Computed values

r2SCAN+U gives CuK₃O₂ (Pnnm) a bulk modulus K of 32 GPa.
When Pt3Co (Pm-3m) is measured, the saturation moment per atom is 0.61 μB. r2SCAN predicts that L12 Pt₃Co has a magnetization M of 0.77 μ_B/atom.
r2SCAN+rVV10 predicts that FeCrO₄H₂ (R3m) has a formation energy of -1.69 eV atom⁻¹.
r2SCAN+rVV10 predicts that Be₃ZnSe₄ (I4̄2m) (temperature: 300) has a c-axis lattice thermal conductivity at 300 K from the Boltzmann transport equation with r2SCAN of 25.72 W/(m·K).
r2SCAN+rVV10 gives GaLiTe₂ (P3m1) a volumetric mass density of 4.79 g/cm³, an energy above the lowest-energy combination of other phases of 129 meV/atom and an E_coh of 3.00 eV atom⁻¹.
r2SCAN gives CaLaO₄F (Pnma) a magnetization M of 0.00 μ_B/atom.
the Boltzmann equation for a metal (r2SCAN, scaled by Ziman's formula, with PBEsol's spin-orbit correction) gives ThRh2Zn (P4/mmm) (spin-orbit: if heavy) a r2SCAN Ziman electron-phonon resistivity at 77 K, SOC-corrected where applicable of 5.88 μΩ-cm.
HSE06 gives VAgRb₂Se₄ (Ibam) a calculated E_gap of 1.58 eV.
DD-r2SCANH with spin-orbit coupling gives VTiBiO₆ (P2₁2₁2) a calculated E_gap of 3.90 eV.
r2SCAN gives LaIn(BO3)2 (R-3) a G of 48 GPa and a modulus of elasticity in tension of 131 GPa.
Boltzmann equation in PET-MAD, on a structure that the potential relaxed and DFT didn't, with In's mass set to 27 gives In2Si2O7 (Fd-3m) (temperature: 300, mass of: In, mass: 27.0) a κC/(κP + κC) at T = 300 K (MLIP-based phonon BTE, mass substitution on one element) of 23.44 %, a 4ph share of the total scattering rate of heat-carrying phonons at 300 K (phonon BTE with an ML potential, mass substitution on one element) of 10.9 %, a Λ50 at 300 K (phonon BTE, MLIP, mass of one element changed) of 7.8 nm, a lattice thermal conductivity along the a axis at 300 K from the Boltzmann transport equation using a machine learning interatomic potential, with the mass of one element altered of 5.12 W/(m·K), a lattice thermal conductivity along the b axis at 300 K from the Boltzmann transport equation using a machine-learning potential with the atomic mass of one element changed of 5.12 W/(m·K) and a lattice thermal conductivity along the c axis at 300 K (BTE, machine-learning potential) with the atomic mass of one element changed of 5.12 W/(m·K).
r2SCAN predicts that BiSb₃ (R3m) has a volume per atom of 33.0 A^3/atom.
HSE06 with spin-orbit coupling predicts that GaH₂P₃O₁₀·2H₂O (P2/c) has a CB-edge spin splitting Δc from HSE06 of 0.000 meV, an Eg (HSE06+SOC) of 7.50 eV, a HSE06 spin-splitting energy ΔE at the VBM of 0.000 meV, a HSE06 k-linear spin-splitting coefficient at the VBM of 0.00 eV Å, a HSE06 linear spin-splitting constant α_CBM of 0.00 eV Å and an offset of the smallest direct gap above the band gap from the HSE06 hybrid functional with spin-orbit interaction of 0.00 eV.
r2SCAN+U predicts that Ag2BiNi2(AsO4)3 (I41/acd) has a volumetric mass density of 6.55 g/cm³ and an energy above the lowest-energy combination of other phases of 31 meV/atom.
r2SCAN, for the best-conducting or the mean polarisation gives Zn₃Cu₁₁GeS₁₅ (Cm) (wavelength: 555, thickness: 200) a lowest plasmon energy (best-conducting or mean polarization) of 1.96 eV.
G₀W₀@r2SCAN predicts that NbHfC₂ (R3̄m) has a G0W0 quasiparticle lifetime of electrons 2 eV above the Fermi level of 8.0 fs, an inelastic mean free path of electrons at 2 eV from one-shot GW of 4.6 nm, an inelastic mean free path of electrons at 5 eV from one-shot GW of 1.5 nm, a G0W0 quasiparticle lifetime of holes 2 eV below the Fermi level of 13.9 fs and a hole λ_inel (2 eV, G₀W₀) of 10.5 nm.